At the r2SCAN level, LaCo5 intermetallic [Cmmm] shows a largest atomic moment of 1.87 μB, a size of the spin polarisation at Fermi level of 60 % and a lead of parallel spins over the best other order of 139 meV per magnetic atom. In experiments on LaCo5 (P6/mmm), the ordered moment is 1.6 μB (for Co, 293 K, time-of-flight neutron powder diffraction).
According to r2SCAN, B2CN [P-4m2] has a net magnetic moment of 0.00 μB per atom.
At the PBE level, the cesium bismuth selenide CsBiSe2 [R-3m] shows a net magnetic moment of 0.00 μB per atom.
At the r2SCAN level, CuSeS [P213] shows a volume of 17.7 Å³ per atom.
According to r2SCAN, Mn3Ni2PtAs3 [I-4m2] has a bulk modulus of 126 GPa.
According to r²SCAN+U+rVV10, Mn4AsCl5 [Imma] has a net magnetic moment of 0.00 μB per atom.
According to r²SCANh, RaTiO3 [R-3] has a calculated least direct gap of 4.66 eV and a density of 7.17 g/cm³.
According to PBE, ZrTaOsIr [Pmmm] has a bulk modulus of 220 GPa.
According to HSE06, the sodium cadmium hafnium fluoride Na2CdHfF8 [I-4] has a calculated band gap of 7.55 eV.
At the LDA level, Li3NbO4 [P63/mmc] shows a formation energy of -2.70 eV per atom.
According to r²SCAN+D4, GeOS [Pmc21] has a net magnetic moment of 0.00 μB per atom.
According to a learned potential, harmonic, on a structure that the potential relaxed and DFT didn't, ScZr7Co16In8 intermetallic [Fm-3m] has a lowest optical phonon at Γ (negative if imaginary) by a learned potential of 110 cm⁻¹, a highest phonon at Γ without the LO shift by a learned potential of 253 cm⁻¹, a lowest phonon among the waves that double the cell (negative if imaginary) by a learned potential of 61 cm⁻¹, a most imaginary phonon (negative, or 0 if there is none) by a learned potential of 0 cm⁻¹, a top of the phonon spectrum by a learned potential of 255 cm⁻¹ and a mean phonon frequency by a learned potential of 173 cm⁻¹.
At the HSE06 level, Cu2SiS3 [Cmc21] shows a formation energy of -0.58 eV per atom.
According to r2SCAN, K2TlFe3O6 [C2] has a net magnetic moment of 0.00 μB per atom.
At the r²SCAN+U level, the francium uranium neptunium oxide Fr2UNpO6 [Fm-3m] shows a density of 9.84 g/cm³ and an energy above competing phases of 140 meV/atom.
According to r²SCAN+rVV10, KBrF [I4/mmm] has a density of 3.31 g/cm³, an energy above competing phases of -7 meV/atom and a cohesive energy of 3.08 eV/atom.
According to r²SCAN+rVV10, the potassium osmium oxide KOsO3 [Pm-3m] has a density of 7.87 g/cm³ and a cohesive energy of 5.10 eV/atom.
At the r²SCAN+U level, the barium uranium titanium oxide Ba2UTiO6 [Immm] (remark: the magnetic order is undecided) shows a net magnetic moment of 0.20 μB per atom.
At the PBE level, Pb2HoSI5 [P-3m1] shows a volume of 43.9 Å³ per atom.
At the HSEsol level, Cd4Br3Cl5 [R3m] shows a calculated band gap of 4.33 eV.
According to r²SCAN+rVV10, RbLi2Bi [Fm-3m] has a density of 4.86 g/cm³, an energy above competing phases of 118 meV/atom and a cohesive energy of 2.13 eV/atom.
At the r²SCAN+U level, Li2FeBO4 [Pc] shows a largest atomic moment of 3.77 μB, a magnetisation of 0.00 T and a lead of parallel spins over the best other order of -7 meV per magnetic atom.
According to PBE, CsCr5Te2Se6 [C2/m] has a largest atomic moment of 2.86 μB, a magnetisation of 0.52 T and a lead of parallel spins over the best other order of 0.0 meV per magnetic atom.
At the HSE06 level, Hf(CN2)2 [I4/mmm] shows a calculated least direct gap of 1.54 eV, a density of 5.60 g/cm³ and an energy above competing phases of 286 meV/atom.